Within SCAN+rVV10, the vanadium boride V3B4 (Immm, No. 71) (+3% shear deformation between [001] and [010]) is found to have a density of states within about 0.2 eV of the Fermi energy of 0.390 states/eV per atom. Within OFR2, intermetallic Ni5Ag4 (I4/mmm, No. 139) (same cell size and shape as Pd5Ag4) is found to have a density of states within about 0.2 eV of the Fermi energy of 1.095 states/eV per atom, a degree of spin polarisation around EF of -64.98 % and a maximum local spin moment of 0.646 Bohr magnetons. YMn2Sn2 (I4/mmm) was studied in SCAN (remark: not the ground state), where its density of states within about 0.2 eV of the Fermi energy equals 0.525 states/eV per atom, its degree of spin polarisation around EF equals -59.96 % and its maximum local spin moment equals 3.950 Bohr magnetons. B1 hafnium nitride (+2.4% uniaxial deformation along [111]) was studied in r2SCAN meta-GGA, where its density of states within about 0.2 eV of the Fermi energy equals 0.298 states/eV per atom, its avg. Fermi velocity vF equals 10.78 10⁵ m/s, its strain energy per atom equals 6.752 meV per atom and its σ (uniaxial, tension positive) equals 7.825 GPa. Within DFT-LDA, technetium hexafluoride (R-3, No. 148) (at 2 gigapascals) is found to have a density of states within about 0.2 eV of the Fermi energy of 1.553 states/eV per atom. the scandium bismuth sulfide ScBiS (P4/nmm, No. 129) was studied in LAK (remark: doubtful: the k-mesh, or the interpolation on it, may be too coarse), where its density of states within about 0.2 eV of the Fermi energy equals 0.104 states/eV per atom. Within DFT (PBEsol), the barium iridium oxide Ba2IrO4 (I4/mmm, No. 139) (+2% biaxial strain in (001), no Poisson relaxation) is found to have a density of states within about 0.2 eV of the Fermi energy of 0.581 states/eV per atom, a strain energy per atom of 11.60 meV per atom and an average in-plane stress (tensile positive) of 5.983 GPa. intermetallic TiMnCo4 (F-43m, No. 216) was studied in r2SCAN meta-GGA (remark: doubtful), where its density of states within about 0.2 eV of the Fermi energy equals 0.863 states/eV per atom, its degree of spin polarisation around EF equals -55.60 % and its maximum local spin moment equals 3.518 Bohr magnetons. Within r2SCAN meta-GGA, intermetallic ZrIrGa5 (P4/mmm, No. 123) (+2% biaxial strain in (001), no Poisson relaxation) is found to have a density of states within about 0.2 eV of the Fermi energy of 0.367 states/eV per atom and an average in-plane stress (tensile positive) of 4.903 GPa. Within v2-sregTM, alpha-Ta2C (P-3m1) (-3% biaxial strain in the (10-10) plane) is found to have a density of states within about 0.2 eV of the Fermi energy of 0.230 states/eV per atom. Within DFT (PBEsol), intermetallic Co2PtNi (Amm2, No. 38) (-4.5% (100) biaxial strain) (remark: doubtful: the average over energy may be far from the value at the Fermi level itself, and can even change the other way) is found to have a density of states within about 0.2 eV of the Fermi energy of 0.974 states/eV per atom and a degree of spin polarisation around EF of -67.28 %. Within DFT (PBEsol), Rh5Cu4 (I4/mmm) (on the lattice of Rh5Pt4) is found to have a density of states within about 0.2 eV of the Fermi energy of 1.593 states/eV per atom, a degree of spin polarisation around EF of -3.40 % and a maximum local spin moment of 0.616 Bohr magnetons. LuMn2Sn2 (I4/mmm) (-3% biaxial strain in the (100) plane) was studied in HSE06 hybrid DFT (remark: not the ground state), where its density of states within about 0.2 eV of the Fermi energy equals 0.515 states/eV per atom, its maximum local spin moment equals 4.328 Bohr magnetons, its strain energy per atom equals 13.05 meV per atom and its average in-plane stress (tensile positive) equals -3.191 GPa. Sr4Al5La (P4/mmm) was studied in r2SCAN meta-GGA, where its density of states within about 0.2 eV of the Fermi energy equals 0.523 states/eV per atom. Within OFR2, the tantalum copper silicide TaCuSi (P63/mmc, No. 194) (same cell size and shape as HfCuSi) is found to have a density of states within about 0.2 eV of the Fermi energy of 0.394 states/eV per atom. Within WC, a two-dimensional structure of tantalum disulfide (uniaxial strain εyy = -1.2%, y in-plane and ⊥ shortest lattice vector) is found to have a density of states within about 0.2 eV of the Fermi energy of 0.766 states/eV per atom. the niobium ruthenium nitride NbRuN (P4/nmm, No. 129) was studied in r2SCAN meta-GGA, where its density of states within about 0.2 eV of the Fermi energy equals 0.613 states/eV per atom, its Voigt–Reuss–Hill shear modulus equals 156.9 GPa, its modulus of elasticity (Hill average) equals 400.7 GPa, its c11 equals 524.6 GPa, its c12 equals 260.0 GPa and its c13 equals 173.7 GPa. the calcium iridium indium germanide Ca2Ir4InGe3 (P-4m2, No. 115) (-2.4% uniaxial deformation along [001]) was studied in DFT (PBEsol), where its density of states within about 0.2 eV of the Fermi energy equals 0.439 states/eV per atom, its strain energy per atom equals 2.978 meV per atom and its σ (uniaxial, tension positive) equals -2.432 GPa. PbZn4S5 (I4/mmm) was studied in r2SCAN meta-GGA, where its density of states within about 0.2 eV of the Fermi energy equals 0.089 states/eV per atom. the barium iron lead oxide Ba2FePbO6 (Fm-3m, No. 225) (at 9 gigapascals) was studied in r2SCAN meta-GGA (remark: not the ground state), where its density of states within about 0.2 eV of the Fermi energy equals 0.117 states/eV per atom, its degree of spin polarisation around EF equals 77.74 % and its maximum local spin moment equals 3.271 Bohr magnetons. HfV2In (P4/mmm) was studied in OFR2 (remark: not the ground state; doubtful), where its density of states within about 0.2 eV of the Fermi energy equals 1.379 states/eV per atom and its avg. Fermi velocity vF equals 2.024 10⁵ m/s. Within DFT (PBEsol), BaBiF6 (R-3m) is found to have a density of states within about 0.2 eV of the Fermi energy of 0.436 states/eV per atom. La2Ni3ZnSb4 (P-4m2) (+0.5% uniaxial strain along [110]) was studied in HSE06 hybrid DFT (remark: doubtful: the average over energy may be far from the value at the Fermi level itself, and can even change the other way), where its density of states within about 0.2 eV of the Fermi energy equals 0.265 states/eV per atom. intermetallic Ag2AuSn (P3m1, No. 156) was studied in LAK, where its density of states within about 0.2 eV of the Fermi energy equals 0.305 states/eV per atom. Within r2SCAN-L, intermetallic Ti3Nb2Cr2 (C2/m, No. 12) (same cell size and shape as Ti3Nb2Mo2) is found to have a density of states within about 0.2 eV of the Fermi energy of 1.490 states/eV per atom. intermetallic TlSnBi (R3m, No. 160) was studied in OFR2, where its density of states within about 0.2 eV of the Fermi energy equals 0.353 states/eV per atom and its avg. Fermi velocity vF equals 6.446 10⁵ m/s. Within HSE06 hybrid DFT, Ta2AlC MAX phase (P63/mmc) is found to have a density of states within about 0.2 eV of the Fermi energy of 0.281 states/eV per atom, a Voigt–Reuss–Hill shear modulus of 128.8 GPa, a modulus of elasticity (Hill average) of 320.0 GPa, a c11 of 355.0 GPa, a c12 of 142.2 GPa and a c13 of 129.5 GPa. Experimentally, Ta2AlC (P63/mmc) has a shear modulus of 121 GPa (polycrystal, experiment) and a Young's modulus of 292 GPa (polycrystal, experiment). Within mBEEF, TaTiSi (P4/nmm) (on the lattice of ZrTiSi) is found to have a density of states within about 0.2 eV of the Fermi energy of 0.530 states/eV per atom. Within DFT (PBEsol), the cobalt zirconium nitride CoZr4N5 (I4/m, No. 87) (remark: not the ground state) is found to have a density of states within about 0.2 eV of the Fermi energy of 0.271 states/eV per atom, a degree of spin polarisation around EF of -9.59 % and a maximum local spin moment of 2.071 Bohr magnetons. the lanthanum gold silicide LaAu6Si2 (P4/mmm, No. 123) (+1.6% (001) biaxial strain) was studied in vdW-DF3-opt1, where its density of states within about 0.2 eV of the Fermi energy equals 0.384 states/eV per atom. Within mBEEF, MgNi2Al (P63/mmc) is found to have a density of states within about 0.2 eV of the Fermi energy of 0.518 states/eV per atom and an energy relative to the P4/mmm phase of 126.6 meV per atom. Within BEEF-vdW, CaCuZnGe2 (I-4m2) is found to have a density of states within about 0.2 eV of the Fermi energy of 0.207 states/eV per atom.